{"formula": "3R-Ta2CS2", "sg": "R-3m", "case": "+3% biaxial strain in the (0001) plane", "xc": "rVV10", "calculated band gap [eV]": 0.0}
{"formula": "Ca8Co", "sg": "Fm-3m", "case": "+1.5% uniaxial strain along [110]", "xc": "DFT (PBEsol)", "remark": "doubtful", "density of states within about 0.2 eV of the Fermi level [states/eV per atom]": 0.788}
{"formula": "Co2NiSiO4", "sg": "Fmm2", "xc": "HSE06 hybrid DFT", "calculated band gap [eV]": 0.3}
{"formula": "CsGaTe₂", "sg": "Ama2", "xc": "DFT (PBEsol)", "remark": "without LO-TO splitting", "highest zone-center phonon frequency [cm-1]": 237}
{"formula": "NiTi", "sg": "P31m", "case": "at p = 2 GPa", "xc": "DFT (PBEsol)", "net magnetic moment [μB/atom]": 0.0}
{"formula": "CaGeAs2O8", "sg": "C2/m", "xc": "revTPSS", "mean electron effective mass [m_e]": 0.43}
{"formula": "β-nickel monoaluminide", "xc": "AM05+SOC", "elastic constant C44 [GPa]": 131.7, "Poisson's ratio (Hill average)": 0.296, "longitudinal speed of sound in a polycrystal [km/s]": 6.809, "transverse speed of sound in a polycrystal [km/s]": 3.666, "elastic Debye temperature [K]": 536.4, "experiment": "C44 = 116 GPa, Poisson's ratio = 0.31 (single crystal, aggregate average of measured single-crystal constants)"}
{"formula": "Al₈C₂S₇O", "sg": "Cm", "case": "+1.5% isotropic strain within the (010) plane", "xc": "HSE06 hybrid DFT", "calculated band gap [eV]": 3.0}